Calculations on B2 ScAl (Pm-3m) (+4.5% biaxial strain in the (111) plane) with GGA-PBEsol yield an average DOS within approximately ±0.2 eV of the Fermi level of 0.483 states/eV per atom, a Fermi-surface average of vF of 4.456 10⁵ m/s, a strain energy of 46.10 meV/atom and an average in-plane normal stress (+ tensile, − compressive) of 8.073 GPa.
With LAK, we obtain for Hf5MoC4 (#164) (6 GPa) an average DOS within approximately ±0.2 eV of the Fermi level of 0.330 states/eV per atom.
Calculations on TiO2 (#152) (5 GPa) with PBEsol0 yield a computed lowest direct band-gap energy E_dir of 6.040 eV. Experiment gives TiO2 (anatase, I41/amd) at ambient pressure a smallest direct gap of 3.5 eV.
With GGA-PBEsol, we obtain for an isolated sheet of MoSSe (uniaxial ΔL/L0 = +2% along the in-plane direction orthogonal to a shortest lattice vector) (remark: doubtful) an ionization energy of 6.07 eV.
Calculations on Pb2TiZrO6 (#25) with GGA-PBE (remark: doubtful) yield a CBM effective mass of 1.01 m₀.
With MACE-MPA-0+D3(BJ) (machine-learned potential), we obtain for wurtzite InSb (biaxially strained by -1.6% in the (0001) plane) (remark: without LO-TO splitting) an ω_max(Γ) of 187 1/cm. Experiment gives unstrained InSb (zinc blende, F-43m) a highest zone-centre phonon of 180 cm⁻¹ (Raman spectroscopy).
Calculations on Sr3Nb2TiO9 (#164) with GGA-PBEsol yield a cell length a of 5.625 Å, a length of lattice vector c of 6.896 Å, a crystallographic density Dx of 5.630 g/cm³ and an average nearest-neighbor distance ⟨dNN⟩ of 2.145 Å.
With r²SCAN, we obtain for NaAgO (#139) (ε_[001] = +2%, uniaxial) a computed lowest direct band-gap energy E_dir of 1.679 eV.
Calculations on Y2InGaSe6 (#187) (2 GPa) with GGA-PBEsol yield a relative change in volume ΔV/V0 of -2.941 %.
Calculations on tetragonal PbTiO3 (#99) (4 GPa) with PBE0 yield a computed lowest direct band-gap energy E_dir of 3.940 eV.
Calculations on ScInAlN3 (Cm) with GGA-PBEsol yield a heat of formation of -0.97 eV/atom.
Calculations on Sn2HfGeN4 (Cm) with PET-OMat-S (machine-learned potential) yield a G_Hill of 44.16 GPa, a polycrystalline Young's modulus (Hill) of 112.5 GPa, a polycrystalline Poisson's ratio ν (Hill average) of 0.274, a speed of sound (longitudinal, polycrystalline) of 4.465 km s⁻¹, an aggregate shear-wave velocity VS of 2.490 km s⁻¹ and an elastic-constant Debye temperature TD of 328.5 K.